We ran G0W0@r2SCAN, plus r2SCAN's shift by spin-orbit coupling on Na<sub>3</sub>WO<sub>4</sub>Cl in P4/nmm (geometry: r2SCAN) and found that its calculated band gap is 7.70 eV.

When NaCl-type CaSe is calculated with LDA, the static permittivity is 11.8. In experiments on it, the static permittivity is 7.8.

When ZnWO<sub>4</sub> in P2/c is calculated with LDA, the energy of formation is -2.25 eV/atom. Experiment gives it a formation enthalpy of -293 kcal/mol (298 K).

We ran r2SCAN+D3 on rock-salt KBr and found that its electronic permittivity is 2.48. When it is measured, the electronic permittivity is 2.33 (rock-salt, square of optical refractive index).

We ran r2SCAN with spin-orbit coupling, by independent particles and with the shift to HSE06's gap, where absorption reaches 1 per μm on B1 NaI (geometry: r2SCAN-rVV10) and found that its calculated optical gap is 4.48 eV. Experimentally, it has a band gap of 5.9 eV (at an uncertain temperature).

When IrO2 in P42/mnm is calculated with vdW-DF-cx, the volume is 10.6 Å³/atom. Measurements on it find a volume of 10.68 Å³/atom (diffraction).

When kesterite Cu2ZnGeS4 in I-4 is calculated with r²SCAN, the calculated band gap is 0.98 eV. As measured, it has a band gap of 2.25 eV (single crystal, spectroscopic ellipsometry at room temperature).

We ran HSE06+D3 on C14 HfAl2 in P63/mmc and found that its lattice constant a is 5.170 Å and its lattice constant c is 8.535 Å. Experiment gives HfAl2 (P63/mmc) a = 5.244 Å (MgZn2 type (C14)).

We ran rVV10 on marcasite-type OsP<sub>2</sub> and found that its volume is 15.4 Å³/atom. Measurements on it find a volume of 14.64 Å³/atom (diffraction).

We ran evGW0 on monoclinic NaSbS<sub>2</sub> (geometry: r2SCAN) and found that its calculated least direct gap is 2.10 eV. When NaSbS2 (alloy, Fm-3m) is measured, the smallest direct gap is 2.0 eV (film, optical absorption).

When K2Mn(SO4)2·2H2O in P-1 is calculated with PBE, the spin moment of Mn is 4.21 μB.

When SrB<sub>4</sub>O<sub>7</sub> in Pmn2<sub>1</sub> is calculated with RPBE, the volume is 8.9 Å³/atom. In experiments on it, the volume is 8.42 Å³/atom (diffraction).

We ran B3LYP on GdCd<sub>4</sub>O(BO<sub>3</sub>)<sub>3</sub> in Cm and found that its lattice constant a is 8.032 Å, its lattice constant b is 15.982 Å, its lattice constant c is 3.555 Å and its cell angle β is 100.53 degrees.

We ran BEEF-vdW on half-Heusler MnPtSn in F-43m and found that its spin moment of Mn is 3.95 μB. Measurements on MnPtSn (F-43m) find an ordered moment of 3.52 μB (cubic half-Heusler, for Mn, 2 K, powder neutron diffraction).

We ran HSEsol on bcc Fe in Im-3m and found that its net moment is 2.85 μB/atom. As measured, it has a saturation moment per atom of 2.22 μB (ground state).

We ran PET-OMATPES (a learned potential that was trained on r2SCAN), at its own relaxed structure and not DFT's on ReSi in P2<sub>1</sub>3 and found that its energy of formation is -0.28 eV/atom. As measured, it has a formation enthalpy of -0.221 eV/atom (298 K).

We ran BLYP on Sr<sub>2</sub>CuO<sub>2</sub>Cl<sub>2</sub> in I4/mmm and found that its lattice constant a is 4.013 Å and its lattice constant c is 17.394 Å. Measurements on it find a = 3.975, c = 15.618 Å (diffraction).

We ran HSEsol on Cs<sub>2</sub>KMnF<sub>6</sub> in Fm-3m and found that its energy of formation is -2.93 eV/atom.

We ran G0W0@HSE06 on Tl<sub>2</sub>Hg<sub>3</sub>Te<sub>4</sub> in C2/c (geometry: r2SCAN-rVV10) and found that its calculated least direct gap is 1.52 eV. In experiments on it, the optical gap is 0.9 eV (at an unstated temperature).

When beta-brass (CuZn) in Pm-3m is calculated with PBE+D3, the energy of formation is -0.10 eV/atom. Experiment gives CuZn (Pm-3m) a formation enthalpy of -23.45 kJ/mol (β′, 298 K).

When orthorhombic CuTe is calculated with LDA, the energy of formation is -0.04 eV/atom. In the lab, CuTe (Pmmn) shows a formation enthalpy of -23.6 kJ/mol, or -0.1223 eV/atom (powder, 298 K, emf).

When tetragonal KN<sub>3</sub> is calculated with r2SCAN0, the calculated band gap is 6.62 eV.

When antifluorite Be<sub>2</sub>C is calculated with B3LYP, the bulk modulus is 208 GPa.

When MoB-type WB is calculated with r2SCAN+D3, the bulk modulus is 370 GPa. As measured, it has a bulk modulus of 381 GPa (powder, radial X-ray diffraction in a diamond anvil cell to 36 GPa).